{"formula": "trigonal Sc2MoO6", "sg": "No. 150", "xc": "r2SCAN", "crystallographic density D_x [g/cm3]": 4.47, "decomposition energy ΔE_d (compound minus competing phases) [meV atom⁻¹]": 34, "E_coh [eV per atom]": 6.49}
{"formula": "orthorhombic In3Al2P5", "sg": "No. 44", "xc": "a search for surface states (r²SCAN)", "remark": "may differ on a face or cut of like energy", "calculated E_g(surface, semilocal) [eV]": 1.62}
{"formula": "Ti8Mn2Fe3Ir3Pb2", "sg": "I4/mmm", "xc": "r2SCAN", "net magnetization [μB/atom]": 0.42}
{"formula": "orthorhombic K2Sn2O3", "sg": "No. 62", "xc": "r2SCAN", "crystallographic density D_x [g/cm3]": 3.59, "decomposition energy ΔE_d (compound minus competing phases) [meV atom⁻¹]": 23, "E_coh [eV per atom]": 3.94, "expt.": "K2Sn2O3 (rhombohedral, R-3m): density = 3.98 g/cm³"}
{"formula": "Nb4SiSb4", "sg": "I4/m", "xc": "LDA", "net magnetization [μB/atom]": 0.00}
{"formula": "monoclinic SrSn3(PO4)4", "sg": "No. 4", "xc": "r2SCAN", "stabilization energy due to electron self-trapping [eV]": 1.51, "electron polaron level depth (E_CBM − ε_pol) [eV]": 3.46, "E_CBM − E_level for an electron self-trapped on tin [eV]": 3.46}
{"formula": "AlN", "sg": "F-43m", "xc": "HSE06", "calculated direct band gap [eV]": 5.55, "expt.": "AlN (F-43m): smallest direct gap = 5.93 eV (film, spectroscopic ellipsometry)"}
{"formula": "monoclinic Ag2Ga2TeSe3", "sg": "No. 5", "xc": "HSE06 with spin-orbit coupling", "calculated band gap E_g [eV]": 1.26}
{"formula": "(100) orthorhombic CsZn2AlTe4 surface", "sg": "No. 46", "xc": "r²SCAN+rVV10", "E_vac − E_CBM (semilocal DFT) [eV]": 1.24, "depth of the valence band maximum below the vacuum level in semilocal DFT [eV]": 3.68}
{"formula": "orthorhombic perovskite yttrium indium oxide", "xc": "r²SCANh", "E_f [eV per atom]": -2.83}
{"formula": "tetragonal Ba3ScPt2Zn2O3", "sg": "No. 129", "xc": "r2SCAN", "bulk modulus B [GPa]": 55}
{"formula": "KLa2Te3", "sg": "Immm", "xc": "r²SCAN+rVV10", "calculated band gap E_g [eV]": 0.00}
{"formula": "(110) tetragonal TaW4 surface", "sg": "No. 139", "xc": "r2SCAN", "surface energy σ [J/m2]": 3.42}
{"formula": "monoclinic RbKCu2Te2", "sg": "No. 10", "case": "H interstitial defect", "xc": "the study of a defect (r²SCAN, against HSE06's band edges)", "formation energy of interstitial H⁺ with the Fermi level at the valence band maximum [eV]": 1.81, "formation energy of the defect with the Fermi level at mid-gap, under growth conditions that favour it [eV]": 0.79}
{"formula": "trigonal Mg2Hf5B8", "sg": "No. 164", "xc": "r2SCAN", "average volume per atom [Å³/atom]": 12.4}
{"formula": "tetragonal Mn4AlBi2Sb2", "sg": "No. 84", "xc": "r2SCAN", "bulk modulus B [GPa]": 45}
{"formula": "(11-20) hexagonal BaAg2Al3 surface", "sg": "No. 191", "xc": "r2SCAN", "WF [eV]": 3.63}
{"formula": "orthorhombic SrNb6O16", "sg": "No. 38", "xc": "HSE06", "electron complexity factor (HSE06)": 1.7, "smallest principal electron effective mass (HSE06) [m_0]": 0.33, "HSE06 electron effective mass along the heaviest direction [m_0]": 2.88, "HSE06 minimum direct CB1–CB2 splitting near the CBM [eV]": 0.08, "assured HSE06 conduction-band complexity factor": 1.5, "assured m*_DOS,e (HSE06) [m_0]": 0.98}
{"formula": "monoclinic In8Te12S3", "sg": "No. 15", "xc": "HSE06 with spin-orbit coupling", "calculated band gap E_g [eV]": 1.55}
{"formula": "(101) tetragonal LiZnBeAlS4 surface", "sg": "No. 82", "xc": "r2SCAN", "surface energy σ [J/m2]": 0.63}
{"formula": "(110) tetragonal CdBeSe2 surface", "sg": "No. 122", "xc": "r²SCAN+rVV10", "surface energy σ [J/m2]": 0.57}
{"formula": "orthorhombic lanthanum tungsten nitride", "sg": "No. 33", "xc": "HSE06", "calculated band gap E_g [eV]": 1.78, "expt.": "LaWN3 (R3c): band gap = 1.2 eV (powder)"}
{"formula": "Mg2CdZnS4", "sg": "Pmn21", "xc": "r2SCAN", "bulk modulus B [GPa]": 64}
{"formula": "CaSn(PO4)2", "sg": "C2/m", "xc": "a fit to the RPA's screening (on r²SCAN's bands)", "screening parameter μ [Å⁻¹]": 1.42}